r²SCAN gives MgZnYSi2 (magnesium zinc yttrium silicide) in Pmmm a density of states within about 0.4 eV of the Fermi level of 0.296 states/eV per atom and a highest zone-centre vibration of the computed cell of 466.4 cm⁻¹.

HSE06 gives TaIrNiAl intermetallic in R3m a density of states within about 0.4 eV of the Fermi level of 0.521 states/eV per atom.

HSE06 predicts that Au3AsSe4 in I-42m has a density of states within about 0.4 eV of the Fermi level of 0.131 states/eV per atom and a highest zone-centre vibration of the computed cell of 247.1 cm⁻¹.

HSE06 predicts that L12 CoPd3 has a density of states within about 0.4 eV of the Fermi level of 0.531 states/eV per atom, a spin polarisation near the Fermi level of -49.52 %, a highest zone-centre vibration of the computed cell of 244.9 cm⁻¹ and a largest spin moment on one atom of 2.620 μB. Experimentally, CoPd3 (alloy, Fm-3m) has an ordered moment of 2 μB (for Co, neutron diffuse scattering).

HSE06 gives Nb5V3Au4 intermetallic in P1 a density of states within about 0.4 eV of the Fermi level of 0.639 states/eV per atom.

SCAN gives ZrTa2SiC2 in P63mc a density of states within about 0.4 eV of the Fermi level of 0.339 states/eV per atom.

r²SCAN gives Ag2Pd2Al3 in Imm2 a density of states within about 0.4 eV of the Fermi level of 0.296 states/eV per atom and a highest zone-centre vibration of the computed cell of 310.1 cm⁻¹.

HISS predicts that MgCdSc8Zr2 intermetallic in I4/mmm has a density of states within about 0.4 eV of the Fermi level of 0.963 states/eV per atom and an energy of mixing from MgSc4Zr and CdSc4Zr in the P4/mmm structure of -6.206 meV/atom.

HSE03 gives ScPd2Zn3 in P4mm a density of states within about 0.4 eV of the Fermi level of 0.349 states/eV per atom.

r²SCAN predicts that Nb2CuRh in C2/m has a density of states within about 0.4 eV of the Fermi level of 0.736 states/eV per atom, a highest zone-centre vibration of the computed cell of 271.8 cm⁻¹ and an energy of mixing from NbRh and NbCu in the P2/m structure of -28.00 meV/atom.

LDA gives TiNb5N6 in P-62m a density of states within about 0.4 eV of the Fermi level of 0.304 states/eV per atom.

PBEsol predicts that Pt2InF8 (platinum indium fluoride) in C2/m (+3% biaxial strain in the (010) plane, other dimensions held) has a density of states within about 0.4 eV of the Fermi level of 0.252 states/eV per atom.

HSE06 gives NiAl2 in Immm a density of states within about 0.4 eV of the Fermi level of 0.249 states/eV per atom and a highest zone-centre vibration of the computed cell of 417.1 cm⁻¹.

r²SCAN gives SrCaSb4 in P-1 (+1% biaxial strain in the (001) plane, other dimensions held) a density of states within about 0.4 eV of the Fermi level of 0.254 states/eV per atom, an energy relative to the unstrained cell of 1.768 meV/atom and a mean in-plane stress, positive in tension of 0.902 GPa.

r²SCAN gives TaMn2Ga intermetallic in P4/mmm a density of states within about 0.4 eV of the Fermi level of 0.622 states/eV per atom, a spin polarisation near the Fermi level of -10.20 % and a largest spin moment on one atom of 2.132 μB.

BEEF-vdW predicts that AuZnAl4 intermetallic in I41/amd (on the lattice of NiZnAl4) has a density of states within about 0.4 eV of the Fermi level of 0.228 states/eV per atom.

vdW-DF-cx predicts that 1T-VSe2 has a density of states within about 0.4 eV of the Fermi level of 0.713 states/eV per atom, a spin polarisation near the Fermi level of 20.47 % and a largest spin moment on one atom of 0.738 μB.

HISS gives VCrPt4 in Pmmm a density of states within about 0.4 eV of the Fermi level of 0.410 states/eV per atom, a spin polarisation near the Fermi level of 20.09 % and a largest spin moment on one atom of 3.653 μB.

HISS predicts that Al2Sn2Se3S in Fmm2 has a density of states within about 0.4 eV of the Fermi level of 0.224 states/eV per atom.

LDA gives Mn4Al4Si3Ge in I4mm a density of states within about 0.4 eV of the Fermi level of 0.623 states/eV per atom, a spin polarisation near the Fermi level of -39.37 % and a largest spin moment on one atom of 1.728 μB.

MS2 gives Ta2NbAl9 in Fmmm a density of states within about 0.4 eV of the Fermi level of 0.176 states/eV per atom.

HSE03 predicts that WZrC2 (tungsten zirconium carbide) in P-6 (on the lattice of WTiC2) has a density of states within about 0.4 eV of the Fermi level of 0.394 states/eV per atom.

HSE06 predicts that HfZrTiN3 (hafnium zirconium titanium nitride) in C2 has a density of states within about 0.4 eV of the Fermi level of 0.317 states/eV per atom.

HISS predicts that Ta3NbGa2B2 in Cm has a density of states within about 0.4 eV of the Fermi level of 0.252 states/eV per atom and an energy of mixing from Ta2GaB and Nb2GaB in the R3m structure of 1.927 meV/atom.

LDA predicts that YRhSi (yttrium rhodium silicide) in P4/nmm has a density of states within about 0.4 eV of the Fermi level of 0.646 states/eV per atom.

N12 gives MgFe2O3 (magnesium iron oxide) in C2/m (remark: not the ground state) a density of states within about 0.4 eV of the Fermi level of 0.637 states/eV per atom and a largest spin moment on one atom of 3.308 μB.

PBEsol gives PtAgC4N4 in Cmcm a density of states within about 0.4 eV of the Fermi level of 0.316 states/eV per atom.

optB88-vdW gives W2PbP (tungsten lead phosphide) in Cmm2 a density of states within about 0.4 eV of the Fermi level of 0.620 states/eV per atom.

r²SCAN+rVV10 gives YCo4Sn intermetallic in Cmmm a density of states within about 0.4 eV of the Fermi level of 0.780 states/eV per atom, a spin polarisation near the Fermi level of -43.42 % and a largest spin moment on one atom of 1.922 μB.

r²SCAN predicts that ScNbSi in P4/nmm has a density of states within about 0.4 eV of the Fermi level of 0.725 states/eV per atom.

HSE06 predicts that CaAgCuSi2 (calcium silver copper silicide) in F222 has a density of states within about 0.4 eV of the Fermi level of 0.257 states/eV per atom.

r²SCAN+SOC predicts that TaSi2C3 in P63mc has a density of states within about 0.4 eV of the Fermi level of 0.257 states/eV per atom.